Calculated properties

When fcc osmium is calculated with DFT (r2SCAN), the calculated VBM–CBM gap is 0.00 eV. Experiment gives Os (P63/mmc) a band gap of 0 eV (a metal, no gap).
We ran hybrid DFT (HSE06) on ordered Ba0.875Ca0.125GeO3 (space group P1) and found that its calculated VBM–CBM gap is 5.40 eV.
When NbTiZrN4 (space group Amm2) is calculated with hybrid DFT (HSE06), the calculated VBM–CBM gap is 0.00 eV.
We ran hybrid DFT (HSE06) on WSi15F64 (space group P-43m) and found that its calculated VBM–CBM gap is 3.84 eV.
When SnK2Sb2Se6 (space group P-3) is calculated with r2SCAN+rVV10, the calculated VBM–CBM gap is 0.87 eV.
When rock-salt gallium(III) nitride is calculated with G0W0 with spin-orbit coupling, the calculated VBM–CBM gap is 1.94 eV. As measured, GaN (adamantine) has a band gap of 3.4 eV (300 K).
We ran DFT (r2SCAN) on GaF3 (gallium trifluoride) (space group C2/m) and found that its calculated VBM–CBM gap is 6.69 eV. When GaF3 (R-3c) is measured, the band gap is 9.8 eV.
We ran hybrid DFT (HSE06) on Ca3Sb2Te2S4 (space group R-3m) and found that its calculated VBM–CBM gap is 1.54 eV.
When YSiSe3 (space group P2_1/c) is calculated with r2SCAN+rVV10, the calculated VBM–CBM gap is 2.18 eV.
When chalcopyrite SnMgAs2 is calculated with G0W0 with spin-orbit coupling, the calculated VBM–CBM gap is 1.36 eV.
When Ba2PCl (space group R-3m) is calculated with hybrid DFT (HSE06), the calculated VBM–CBM gap is 1.90 eV.
When BaRhAl4 (space group Pmma) is calculated with DFT (r2SCAN), the calculated VBM–CBM gap is 0.00 eV.
When Cu8AgAl27As18Se18 (space group P-4m2) is calculated with r2SCANh, the calculated VBM–CBM gap is 2.03 eV.
We ran hybrid DFT (HSE06) on Ca3Ga2Ge4O14 (space group C2) and found that its calculated VBM–CBM gap is 5.03 eV.
We ran hybrid DFT (HSE06) on Rh2As (space group Pnma) and found that its calculated VBM–CBM gap is 0.00 eV.
We ran hybrid DFT (HSE06) on YSbS3 (space group P2_1/c) and found that its calculated VBM–CBM gap is 1.89 eV.
When SrSiP2 (space group C2/c) is calculated with DD-r2SCANH with spin-orbit coupling, the calculated VBM–CBM gap is 1.78 eV.
We ran r2SCANh on Zn16Tl15Li16NaS32 (space group P1) and found that its calculated VBM–CBM gap is 2.81 eV.
We ran hybrid DFT (HSE06) on ZnSiN2 (zinc silicon nitride) (space group Pmc2_1) and found that its calculated VBM–CBM gap is 4.21 eV.
We ran hybrid DFT (HSE06) on FeMg2BiO6 (space group R3) and found that its calculated VBM–CBM gap is 2.53 eV.
We ran hybrid DFT (HSE06) on scrutinyite (lead(IV) oxide) and found that its calculated VBM–CBM gap is 0.20 eV. As measured, PbO2 (β, P42/mnm) has an optical gap of 1.7 eV.
We ran hybrid DFT (HSE06) on ZrTl2Te3 (space group C2/m) and found that its calculated VBM–CBM gap is 0.51 eV.
We ran hybrid DFT (HSE06) on CaCN2 (calcium cyanamide) (space group R-3m) and found that its calculated VBM–CBM gap is 4.87 eV.
When MoGaSr2O6 (space group I4/m) is calculated with r2SCAN+U, the calculated VBM–CBM gap is 1.05 eV.